- W3RuIr2 [P4/mmm]: PBEsol bulk elastic modulus 352 GPa
- AgCu4Al2, film, in (100) orientation,, ≈8-Å-thick layer, indices in the ordered crystal's lattice basis: optB88-vdW computed bandgap 0.00 eV
- beta-MoGe2 (100) [No. 139], 8.2-Å-thick slab: r2SCAN workfunction 4.73 eV
- Ti6VMoC4 [No. 160], neutral C vacancy defect (next to 1 Mo, 4 Ti and 1 V), 24-atom supercell, referenced to the pure elements: LDA (remark: doubtful: it includes the strain energy of another functional's geometry) energy of formation 2.87 eV
- YPt5Al2 (100) [No. 139], 6.1-Å-thick slab: r2SCAN surface energy γ 1.81 J m-2
- TiW2Mn, (110) film, about 9 Å thick, with Hf for the outermost Ti: PBEsol density of states N(E) averaged over approximately EF ± 0.2 eV 0.968 states/eV per atom, spin polarisation in the vicinity of the Fermi level -3.42 %, maximum local spin moment 1.388 μB
- CoNiCu2 (11-20) [No. 160], 3.7-Å-thick slab: LDA (remark: doubtful: it includes the strain energy of another functional's geometry) surface energy γ 3.00 J m-2
- ilmenite-type ZnGeO3, Cr atom occupying a Ge lattice site, 1-in-8 replacement: DD-r2SCANH total spin moment ms of the cell 2 μB, maximum local spin moment 2.097 μB
- CaTiO3 [No. 74], N atom occupying an O lattice site (4-fold site), 1-in-24 replacement: PBE0 computed electronic gap between occupied and empty levels 2.749 eV, total spin moment ms of the cell 1 μB, maximum local spin moment 0.666 μB
- Y6FeTe2 [P-62m], Se substituting for Te, 1 in 6: LDA density of states N(E) averaged over approximately EF ± 0.4 eV 1.133 states/eV per atom, spin polarisation in the vicinity of the Fermi level -0.57 %, total spin moment ms of the cell 1.274 μB, maximum local spin moment 0.788 μB
- corundum-type Ti2O3 (11-20), 10.1-Å-thick slab: r2SCAN mean distance to the closest neighbouring atom 1.962 Å, film thickness measured between the outermost atomic centers 9.349 Å, minimum atomic pair distance r_min 1.846 Å
- TaCuAl6 [No. 123], neutral Al vacancy defect (next to 8 Al and 4 Cu), 32-atom supercell, referenced to the pure elements: MACE-MPA-0 (machine-learned potential) energy of formation -0.06 eV
- KIO2F2 (100) [No. 29], 12.4-Å-thick slab: mBEEF ionization potential 6.64 eV
- Ga2Sn2Bi [No. 127]: PBEsol density of states N(E) averaged over approximately EF ± 0.2 eV 0.471 states/eV per atom
- ordered PbSe0.5Te0.5 [No. 59], neutral F at an interstitial site, 32-atom supercell, referenced to the pure elements: PBEsol energy of formation -2.07 eV
- TaCo2Al5 (100) [No. 139], 5.8-Å-thick slab: r2SCAN+rVV10 density of states N(E) averaged over approximately EF ± 0.2 eV 0.334 states/eV per atom, maximum local spin moment 1.356 μB
- AuAg14Zn [No. 38], neutral Zn-on-Ag antisite defect (site 1 of 7), supercell of 32 atoms: r2SCAN mean outward displacement of first-shell atoms from the defect site -0.026 Å, largest atomic shift in the host crystal 0.038 Å
- V2Mo2Al3 [No. 166], Ta atom occupying a Mo lattice site, 1-in-8 replacement: r2SCAN+D3(BJ)+SOC density of states N(E) averaged over approximately EF ± 0.4 eV 0.592 states/eV per atom
- BaAlSiF (100) [No. 129], 12.6-Å-thick slab: SCAN+rVV10 (remark: doubtful: it includes the strain energy of another functional's geometry) surface energy γ 0.86 J m-2
- Sc2Zn3In3 [No. 47], Nb atom occupying a Sc lattice site, 12.5% Nb doping: PBEsol density of states N(E) averaged over approximately EF ± 0.4 eV 0.418 states/eV per atom
- Na5LiO6 [No. 155]: OFR2 (remark: doubtful: the cell and its end members may not have kept one structure) ΔH_mix relative to LiO (P-6m2) and NaO (P-6m2) 64.69 meV per atom
- zinc-blende BAs, Mn atom occupying a B lattice site, 1-in-27 replacement: HSE06 computed widest band gap in the vicinity of the Fermi level 0.800 eV, computed electronic gap between occupied and empty levels 0.000 eV, total spin moment ms of the cell 3.998 μB, maximum local spin moment 3.885 μB; vs experiment: undoped BAs (cubic (zinc blende), F-43m): band gap 1.82 eV (single crystal, 300 K, UV-visible absorption)
- Ti3Ru4Al [No. 69]: HISS computed bandgap 0.00 eV
- KLiO [No. 64]: r2SCAN+D3(BJ)-ATM computed smallest direct gap 3.415 eV
- Ca4YSe5 [I4/mmm], (001) surface, 14.6 Å film: r2SCAN computed bandgap 0.00 eV
- MnCoGa (110) [No. 107], 4.2-Å-thick slab: HSEsol (remark: doubtful: it includes the strain energy of another functional's geometry) surface energy γ 1.58 J m-2
- Sr6N2OF3 [No. 12], neutral Cu at an interstitial site, supercell of 36 atoms: r2SCAN density of states N(E) averaged over approximately EF ± 0.4 eV 0.112 states/eV per atom
- Rb4IrO4 [No. 87]: HSE06 (remark: not the ground state) E_form -1.16 eV per atom
- NbRhNi2 [Pmmn], (100) surface, 8.5 Å film: SOGGA (remark: doubtful: it includes the strain energy of another functional's geometry) surface energy γ 2.66 J m-2
- ordered FeTe0.25Se0.75S [No. 8]: mBEEF E_form -0.32 eV per atom
- ZnTa2N4 [No. 141], Cu atom occupying a Zn lattice site, 1-in-4 replacement: PBEsol (remark: doubtful) total spin moment ms of the cell 0.458 μB, maximum local spin moment 0.177 μB
- Zr2VS4Te2 [No. 8], 2D form, layer count 1: r2SCAN density of states N(E) averaged over approximately EF ± 0.2 eV 0.311 states/eV per atom, spin polarisation in the vicinity of the Fermi level 65.03 %, maximum local spin moment 1.510 μB